Calculations on PtNiSi2(0 1 0) surface [Pmn21, orthorhombic] (5.4 Å film) with DFT (PBE) yield a work function Φ of 5.05 eV.
With DFT (PBEsol), we obtain for FeNiC2O6 [R-3, rhombohedral] a total magnetic moment per atom of 0.60 Bohr magnetons per atom.
Calculations on the (001) surface of HfSe2 [P21/c] (6.6 Å film) with HSE06@PBE yield an ionization potential of 6.59 eV.
Calculations on the (110) surface of MgO [Fm-3m] (22.3 Å film) with DFT (PBEsol) yield an ionization potential of 4.68 eV. As measured, MgO (Fm-3m) has an ionisation energy of 9.1 eV (UPS).
With DFT (r2SCAN), we obtain for C16 Zr2Ni(1 0 1) surface (10.0 Å film) a DOS near EF (about ±0.2 eV) of 1.048 states/eV per atom.
Calculations on ordered Al0.5Ga0.5P0.25Sb0.75 [Amm2, orthorhombic] with DFT-LDA yield an average volume per atom of 25.9 Å³ per atom.
Calculations on CoCuSi2(0 1 0) surface [Pmc21, orthorhombic] (11.5 Å film) with DFT-LDA yield a work function Φ of 4.10 eV.
Calculations on Au3AgCu2Sn2 [Pm] with revPBE+SOC yield a DOS near EF (about ±0.4 eV) of 0.296 states/eV per atom.
With DFT (PBE), we obtain for B2 TiRu(1 1 0) surface (13.1 Å film) an average distance from each atom to its closest neighbor of 2.622 angstrom, an extent of the slab's atomic coordinates along the surface normal of 10.92 angstrom and a shortest interatomic distance of 2.535 angstrom.
Calculations on the (001) surface of wulfenite (PbMoO4) [I41/a] (6.0 Å film) with HSE06@PBE yield an ionization potential of 7.88 eV.
Calculations on an atomically thin sheet of Bi2Pd [I4/mmm, tetragonal] (2 layers) with PBE+D3(BJ) yield a cleavage energy Ecl of 1.11 J m⁻².
With DFT (r2SCAN), we obtain for a film with its surfaces parallel to the (110) planes of AlAs (about 14 Å thick, with P for the outermost As) an average distance from each atom to its closest neighbor of 2.407 angstrom, a geometric thickness (center to center of the outermost atoms) of 12.19 angstrom and a distance from a substituted site to the nearest host atom in the film of 2.347 angstrom.
Calculations on ordered HfSn0.5Si0.5O4 [Pmm2, orthorhombic] with vdW-DF-cx yield an average volume per atom of 26.4 Å³ per atom.
With PBE+D4, we obtain for γ-P3N5 [Imm2] an average volume per atom of 9.2 Å³ per atom. In the lab, P3N5 (Imm2) shows a volume of 9.25 Å³/atom (diffraction).
Calculations on the (110) surface of fluorite-type Al2Cu [Fm-3m] (4.0 Å film) with DFT-LDA yield a calculated band gap Eg of 0.00 eV. Experimentally, bulk Al2Cu (Al2Cu type, I4/mcm) has a band gap of 0 eV (a metal, no gap).
With optB88-vdW, we obtain for SnSi4Ge5 [Cm] a formation energy per atom of 0.07 eV atom⁻¹.